First-principles data

- trigonal Hf2TaSe6 [P-3m1, No. 164], +4.5% shear strain between [11-20] and [1-100]: optB88-vdW electronic DOS in a window of about ±0.2 eV centered on the Fermi energy 0.282 states/eV per atom
- ordered AlSe0.5S0.5, 2D slab, on the lattice of Ga2SeS: DFT-PBEsol average nearest-neighbor distance ⟨dNN⟩ 2.387 Å, vertical distance between the top and bottom atoms 4.814 Å, average distance from the Al site to its 4 nearest neighbors 2.436 Å
- rhombohedral MoS2, +1.5% biaxial strain in the (0001) plane: MACE-MPA-0+D3(BJ) (machine-learned potential) lowest q = 0 optical phonon frequency ν_opt (minus sign if imaginary) 281.6 cm^-1
- 15R-ZnS [R3m, No. 160]: PET-OMat-S (machine-learned potential) volume per atom 20 Å3/atom [experimental value: volume 19.85 Å³/atom (15-layer polytype, diffraction)]
- orthorhombic Ti2N2Se [Cmc2_1, No. 36]: DFT-PBEsol effective mass of electrons 0.89 m₀
- rhombohedral Zr3CN [R3c, No. 161], +3.6% biaxial strain in the (0001) plane: DFT (LDA) volume per atom 15 Å3/atom
- monoclinic ordered Ga0.5Al1.5O3 [Cm, No. 8], +0.75% biaxial strain in the (001) plane: DFT-PBEsol longest center-to-vertex distance in the O coordination polyhedron 2.071 Å, strain component in the direction normal to (001) -0.406 %
- trigonal Hf2ZrO6 [P-3m1, No. 164]: DFT-r2SCAN harmonic mean of the directional hole effective masses 0.709 m₀